Computed values

We ran revPBE on Pb3Y5 (space group P63/mcm, hexagonal) and found that its total magnetic moment per atom is 0.00 μB per atom. When YbNaS2 (space group R-3m, rhombohedral) is calculated with PBE (remark: in its own antiferromagnetic order), the total magnetic moment per atom is 0.00 μB per atom. When it is measured, the saturation moment per atom is 0.4 μB (in a saturating field, in the basal plane, high-field magnetization). When Rh2FeSn (space group I4/mmm) is calculated with vdW-DF-cx, the total magnetic moment per atom is 0.96 μB per atom. Experiment gives Rh2FeSn (I4/mmm) a saturation moment per atom of 0.925 μB (tetragonally distorted Heusler, 4.2 K). When tetragonal Be12Ti is calculated with rev-vdW-DF2, the total magnetic moment per atom is 0.00 μB per atom.